DFT results

Formula & Symmetry & Method & Remark & Result & measured \\
\hline
tetragonal ScMnCoSi$_{2}$ & I$\bar{4}$m2 & DFT (r2SCAN) & - & average volume per atom 14.3 Å³/atom & - \\
trigonal Ta$_{3}$V$_{2}$W$_{4}$ & P$\bar{3}$m1 & DFT (r2SCAN) & - & C$_{abs}$/V of a small sphere in water (400–700 nm) 12 μm²/μm³; C$_{abs}$/V of a small sphere in water (700–1350 nm) 4.8 μm²/μm³ & - \\
hexagonal lithium iodide (LiI) & P6$_{3}$/mmc & hybrid DFT (HSE06) & - & calculated min. direct gap 5.39 eV; calculated electronic band gap E$_{g}$ with SOC included 5.01 eV; calculated smallest same-k valence-to-conduction gap with SOC 5.01 eV & LiI (Fm-3m): band gap 6.0 eV; LiI (rock salt, Fm-3m): band gap 6.1 eV (mostly low-temperature values) \\
monoclinic indium(III) sulfide (In$_{2}$S$_{3}$) & C2/m & DFT (r2SCAN) & - & bandgap pressure coefficient α$_{P}$ 88.1 meV/GPa; calculated V(dE_g/dV) -5.30 eV; calculated direct-gap volume deformation potential a$_{V}$ -5.25 eV; bulk modulus under hydrostatic loading 60.2 GPa & In2S3 (I41/amd): bulk modulus 63 GPa (powder, high-pressure X-ray diffraction); In2S3 (spinel, Fd-3m): pressure slope of the gap 76 meV/GPa (298 K, indirect gap, optical absorption) \\
La2RuSn4 & Amm2 & DFT (r2SCAN) & - & EFG tensor eigenvalue V$_{zz}$ for Ru -3.45 ×10²¹ V/m²; (V$_{xx}$ − V$_{yy}$)/V$_{zz}$ at the Ru site 0.23; Ru quadrupolar coupling magnitude 38.3 MHz; highest pure quadrupole resonance frequency of ruthenium 11.4 MHz & - \\
YCu3S3 & P-31m & DFT (r2SCAN) & - & energy above the convex hull 0.0 meV atom⁻¹; cohesive energy per atom 4.54 eV per atom; density 5.12 g/cm^3 & YCu3S3 (trigonal, P-3): density 4.9 g/cm³ (X-ray) \\
monoclinic Ga$_{2}$I$_{3}$ & P2$_{1}$/c & r²SCAN+rVV10 & - & m*$_{h}$,b 0.83 mₑ; hole effective mass along a direction 4° from [10$\bar{1}$] 1.0 mₑ; hole effective mass at 24° from the normal to the bc plane 4.4 mₑ & - \\
U2N3 & P-3m1 & DFT (r2SCAN) & - & mean ε2 over 800–2500 nm (interband only, no Drude term) 16 & - \\
orthorhombic Nb$_{4}$CAs$_{2}$ & Pbam & DFT (r2SCAN) & - & shear modulus of elasticity 92.8 GPa; E-modulus 238 GPa; Poisson's ratio ν 0.28; density 7.90 g/cm^3; bulk modulus under hydrostatic loading 178 GPa; universal anisotropy index A^U 0.73 & - \\
trigonal KNpSnBr$_{6}$ & P$\bar{3}$1c & r²SCAN+rVV10 & - & magnetic moment on the neptunium atom 3.76 Bohr magnetons & - \\
trigonal CsNaIrCl$_{6}$ & P312 & r²SCAN+rVV10 & - & CBM effective mass 18.00 mₑ & - \\
monoclinic Sm$_{5}$As$_{2}$O$_{10}$Cl & C2/m & DFT (r2SCAN) & 4f levels left out & energy above the convex hull 0.0 meV atom⁻¹; density 6.60 g/cm^3 & - \\
InAlVCl6 & P-31c & hybrid DFT (HSE06) & - & calculated band-gap energy 3.73 eV & - \\
huntite (CaMg$_{3}$(CO$_{3}$)$_{4}$) & - & DFT (r2SCAN) & - & density-of-states mass of conduction electrons 2.5 mₑ; effective density of states for electrons at T = 300 K 9.9e+19 per cm³; energy difference between the first and second conduction bands 0.11 eV; hole density-of-states effective mass 29 mₑ; N$_{v}$ at 300 K 3.9e+21 per cm³; energy separation between the two highest valence bands 0.35 eV & - \\
monoclinic Na$_{3}$Bi$_{2}$MnS$_{6}$ & C2/m & DFT (r2SCAN) & - & abs(m$_{spin}$) on Mn (SOC) 3.78 Bohr magnetons; net spin moment μ$_{S}$ from a spin-orbit calculation 4.00 μB per formula unit & - \\
Cu3Mn(PO4)4 & Pm & hybrid DFT (HSE06) & - & calculated min. direct gap 1.03 eV & - \\